DFT results

crystal; symmetry; system; measured; theory; remark; result
BiCdFSr; P4/nmm, No. 129; -; -; SevenNet-l3i5 (machine-learned potential); doubtful: it relaxed to a cell whose proportions differ from the given one's by over 8%; elastic constant C44 1.20 GPa
AuRb₅Sb₂; R-3m, No. 166; -; -; MACE-MPA-0 (machine-learned potential); -; "elastic constant C44 1.34 GPa; Poisson's ratio (Hill average) 0.373"
Cd₃HgSTe₃; P3m1, No. 156; -; -; Stillinger-Weber (force field); -; elastic constant C44 19.20 GPa
B2 AlCo; Pm-3m; -; Debye temperature = 630 K (calorimetric, adiabatic low-temperature calorimetry); optB86b-vdW; -; "elastic constant C44 145.2 GPa; Poisson's ratio (Hill average) 0.248; longitudinal speed of sound in a polycrystal 7.348 km/s; transverse speed of sound in a polycrystal 4.255 km/s; elastic Debye temperature 624.8 K"
InGa2As3; P63mc; -; -; DFT (PBE); -; "elastic constant C44 27.10 GPa; Poisson's ratio (Hill average) 0.253; Vickers hardness (empirical estimate) 4.871 GPa; longitudinal speed of sound in a polycrystal 4.351 km/s; transverse speed of sound in a polycrystal 2.501 km/s; elastic Debye temperature 280.2 K"
Cu₄S₂SeTe; P3m1, No. 156; -; -; PET-MAD-S 1.6 (machine-learned potential); -; "elastic constant C44 14.02 GPa; Poisson's ratio (Hill average) 0.408; longitudinal speed of sound in a polycrystal 4.239 km/s; transverse speed of sound in a polycrystal 1.670 km/s; elastic Debye temperature 208.9 K"
LuH2; Fm-3m; on the lattice of LaH2; -; rev-vdW-DF2; -; "elastic constant C44 21.71 GPa; Poisson's ratio (Hill average) -0.030; longitudinal speed of sound in a polycrystal 2.674 km/s; transverse speed of sound in a polycrystal 1.918 km/s; elastic Debye temperature 250.7 K"
HgSe₂Zn; R3m, No. 160; -; -; Stillinger-Weber (force field); -; "elastic constant C44 17.48 GPa; Poisson's ratio (Hill average) 0.331; longitudinal speed of sound in a polycrystal 3.572 km/s; transverse speed of sound in a polycrystal 1.796 km/s; elastic Debye temperature 204.3 K"
InB4Sb5; R3m; -; -; PET-OMAD-S (machine-learned potential); -; "elastic constant C44 8.86 GPa; Poisson's ratio (Hill average) 0.353; longitudinal speed of sound in a polycrystal 3.970 km/s; transverse speed of sound in a polycrystal 1.890 km/s; elastic Debye temperature 231.1 K"
GeSi₇Sn₂; R3m, No. 160; -; -; PET-OMAD-S (machine-learned potential); -; "elastic constant C44 29.61 GPa; Poisson's ratio (Hill average) 0.286; Vickers hardness (empirical estimate) 5.308 GPa; longitudinal speed of sound in a polycrystal 5.651 km/s; transverse speed of sound in a polycrystal 3.091 km/s; elastic Debye temperature 361.5 K"
Hf₃N₄Nb; R-3m, No. 166; -; -; PET-OMAD-S (machine-learned potential); -; "elastic constant C44 202.7 GPa; Poisson's ratio (Hill average) 0.246; longitudinal speed of sound in a polycrystal 5.996 km/s; transverse speed of sound in a polycrystal 3.478 km/s; elastic Debye temperature 514.4 K"
Ga₂InP₃; P3m1, No. 156; -; -; PET-OMAD-S (machine-learned potential); -; "elastic constant C44 31.88 GPa; Poisson's ratio (Hill average) 0.282; Vickers hardness (empirical estimate) 5.527 GPa; longitudinal speed of sound in a polycrystal 5.239 km/s; transverse speed of sound in a polycrystal 2.885 km/s; elastic Debye temperature 342.4 K"
GeO₈Si₃; R-3, No. 148; -; -; PET-OMAD-S+D3(BJ) (machine-learned potential); -; "elastic constant C44 236.9 GPa; Poisson's ratio (Hill average) 0.226; longitudinal speed of sound in a polycrystal 10.64 km/s; transverse speed of sound in a polycrystal 6.333 km/s; elastic Debye temperature 1062 K"
Co₃Ge₂SiTi₃; P-62m, No. 189; -; -; PET-OMat-S (machine-learned potential); -; elastic constant C44 104.0 GPa
Ge2SSe; R-3m; -; -; optB88-vdW; -; "elastic constant C44 59.30 GPa; Poisson's ratio (Hill average) 0.201; longitudinal speed of sound in a polycrystal 4.907 km/s; transverse speed of sound in a polycrystal 3.002 km/s; elastic Debye temperature 350.3 K"
In₂PSb; P-4m2, No. 115; -; -; DFT (PBE); doubtful; "elastic constant C44 29.57 GPa; Poisson's ratio (Hill average) 0.292; Vickers hardness (empirical estimate) 3.346 GPa; longitudinal speed of sound in a polycrystal 3.850 km/s; transverse speed of sound in a polycrystal 2.087 km/s; elastic Debye temperature 220.2 K"